According to PET-OMat-S (machine-learned potential), Fe<sub>3</sub>Mn in R-3m has an atomic volume of 11.2 A^3/atom.
According to LDA, A15 V<sub>3</sub>Ge in Pm-3n ((001)-plane biaxial strain: -4.5%) has an atomic volume of 12.1 A^3/atom. In experiments on unstrained V3Ge (Pm-3n), the volume is 13.61 Å³/atom (diffraction).
According to r²SCAN, CrHfN<sub>2</sub> in P3m1 (cell parameters taken from HfWN<sub>2</sub>) has a magnetization M of 0.84 μB/atom.
According to MACE-MPA-0 (machine-learned potential), antifluorite PbMg<sub>2</sub> has a bulk modulus B of 33 GPa. When it is measured, the bulk modulus is 38.6 GPa.
At the PBE level, HfBa<sub>2</sub>O<sub>4</sub> in I4/mmm shows a calculated lowest direct band-gap energy E<sub>dir</sub> of 3.638 eV.
At the vdW-DF-cx level, BN in F-43m shows an energy per atom referenced to the P63/mmc structure of -121.6 meV per atom.
At the r²SCAN level, Al<sub>5</sub>GaAs<sub>6</sub> in Cm shows a direction-averaged hole mass m<sub>h</sub> (harmonic mean) of 0.242 m0.
According to LDA, cubic RuCaO<sub>3</sub> in Pm-3m has a magnetization M of 0.16 μB/atom.